Lattice constant a, by material and method

ScNi2B2C (I4/mmm). Calculations give 3.362 Å with r²SCAN and 3.348 Å with GGA-PBEsol. Measurements give 3.37 Å (powder).

rock-salt TaC. Calculations give 4.477 Å with GGA-PBE, 4.449 Å with PBE0 and 4.443 Å with HSE. Experiment gives 4.46 Å (fcc) and 4.454 Å (NaCl type, powder, 300 K, X-ray diffraction).

Ca2MgSi2O7 (P-421m). Calculations give 7.833 Å with PBE0, 7.899 Å with GGA-PBE and 7.821 Å with r²SCAN. In the lab it is 7.834 Å (diffraction).

Pd5Cu5B2 (F-43m). Calculations give 10.52 Å with r²SCAN. Measurements give 10.527 Å (single crystal, single-crystal X-ray diffraction).

LaCl (R-3m). Calculations give 4.039 Å with r2SCAN+D3(BJ). In the lab it is 4.103 Å (ZrBr type, single crystal, X-ray diffraction).

AuCdSb (F-43m). Calculations give 6.549 Å with GGA-PBEsol. In the lab it is 6.253 Å (cubic).

V2C (P-3m1). Calculations give 2.888 Å with GGA-PBE, 2.86 Å with GGA-PBEsol and 2.877 Å with r²SCAN. In the lab it is 2.9 Å (Mo2C type).

matlockite-type CaHBr. Calculations give 3.824 Å with PBE+D3(BJ). Measurements give 3.858 Å (PbFCl type), 3.871 Å (powder, Guinier X-ray diffraction) and 3.85 Å (PbFCl type).

CaGeF6 (R-3). Calculations give 5.477 Å with GGA-PBEsol. Experiment gives 5.41 Å (powder X-ray diffraction).

delafossite-type NdCuO2. Calculations give 3.737 Å with GGA-PBE. Measurements give 3.712 Å (delafossite) and 3.71 Å (diffraction).

CsTmS2 (P63/mmc). Calculations give 4.02 Å with GGA-PBEsol. Measurements give 4.02 Å.

NaOsF6 (R-3). Calculations give 7.357 Å with HSE. Experiment gives 5.37 Å (powder XRD).

cubic Laves phase LaAl2 (Fd-3m). Calculations give 7.992 Å with LDA, 8.131 Å with r²SCAN and 8.134 Å with HSE. Measurements give 8.12 Å (Cu2Mg type (C15)), 8.18 Å (C15 (Cu2Mg type), diffraction), 8.13 Å (MgCu2 type) and 8.149 Å (powder XRD).

Bi2TeI (R-3m). Calculations give 4.381 Å with r2SCAN+D3(BJ) and 4.394 Å with PBE+D3(BJ). Experiment gives 4.38 Å (XRD).

Ba2CaMoO6 (I4/m). Calculations give 5.867 Å with GGA-PBEsol, 5.917 Å with r²SCAN and 5.811 Å with LDA. Experiment gives 5.906 Å (tetragonal tilted double perovskite (a0a0c-), 100 K, synchrotron X-ray powder diffraction) and 5.901 Å (tetragonal tilted double perovskite (a0a0c-), 10 K, TOF neutron powder diffraction).

α-WB (I41/amd). Calculations give 3.101 Å with LDA, 3.121 Å with HSE and 3.12 Å with GGA-PBEsol. Experiment gives 3.115 Å (α-MoB type, tetragonal), 3.116 Å, 3.13 Å (Bg) and 3.1 Å (tetragonal).